DFT results

1. delafossite SmCuO2: MACE-MPA-0 (machine-learned potential) atomic volume 16.8 Å^3/atom [expt.: volume 16.51 Å³/atom (diffraction)]
2. calcium monoaluminate (CaAl2O4) (P21/m, monoclinic): PBEsol atomic volume 10.3 Å^3/atom [expt.: CaAl2O4 (P21/c): volume 12.73 Å³/atom (diffraction)]
3. Cd3AlGa2Bi3Te3 (Cm, monoclinic): PBEsol atomic volume 32.9 Å^3/atom
4. HfPt6Al (P4/mmm, tetragonal): TM atomic volume 15.2 Å^3/atom
5. MgLaAu4Zn2 (R-3m, rhombohedral): r2SCAN atomic volume 19.5 Å^3/atom
6. Ga2Te3 (Cc): PET-OMat-S+D3(BJ) (machine-learned potential) atomic volume 30.8 Å^3/atom
7. LaYSc2Zn2In2 (P-4m2): r2SCAN atomic volume 24.0 Å^3/atom
8. Ca2BiSb2 (C2/m, monoclinic): PBEsol atomic volume 29.5 Å^3/atom
9. PrTlTe2 (R-3m, rhombohedral): PET-OMat-S (machine-learned potential) atomic volume 37.6 Å^3/atom
10. CaYPt2 (Amm2, orthorhombic): PET-OMAD-S (machine-learned potential) atomic volume 21.6 Å^3/atom
11. tetragonal LaVO4 (I41/amd): PBEsol atomic volume 15.0 Å^3/atom [expt.: LaVO4 (P21/c): volume 13.90 Å³/atom (293 K, diffraction)]
12. BaScAuSe3 (P21/m, monoclinic): r2SCAN atomic volume 25.9 Å^3/atom
13. CoVO4 (Cmcm, orthorhombic): r2SCAN atomic volume 10.6 Å^3/atom
14. zinc orthosilicate (Zn2SiO4) (I-42m, tetragonal): r2SCAN atomic volume 12.3 Å^3/atom [expt.: Zn2SiO4 (R-3): volume 12.42 Å³/atom (diffraction)]
15. BeCdSe2 (Pmc21, orthorhombic): PET-OMat-S (machine-learned potential) atomic volume 22.9 Å^3/atom
16. Ca3Pd2Au7 (C2/m, monoclinic): PBEsol (remark: doubtful: it relaxed to a cell whose proportions differ from the given one's by over 8%) atomic volume 19.8 Å^3/atom
17. Ir3Rh3Pt2Al8 (Fmm2): PBEsol atomic volume 13.5 Å^3/atom
18. Ti2PdCu2 (P4/nmm): PBEsol atomic volume 13.9 Å^3/atom
19. ScBiSe3 (Cm, monoclinic): rVV10 atomic volume 27.2 Å^3/atom
20. Ti4Ga2Sn5Ge (Cm, monoclinic): MACE-MPA-0 (machine-learned potential) atomic volume 18.9 Å^3/atom
21. Ti3Nb3Ge4 (Amm2, orthorhombic): PET-OMat-S (machine-learned potential) atomic volume 16.6 Å^3/atom
22. Ge3SiC (Cm, monoclinic): r2SCAN atomic volume 17.4 Å^3/atom
23. Co4NiIn5 (P4/mmm, tetragonal): r2SCAN (remark: doubtful) atomic volume 15.1 Å^3/atom
24. Mn2AlO6 (P-31m, trigonal): r2SCAN+rVV10 atomic volume 8.9 Å^3/atom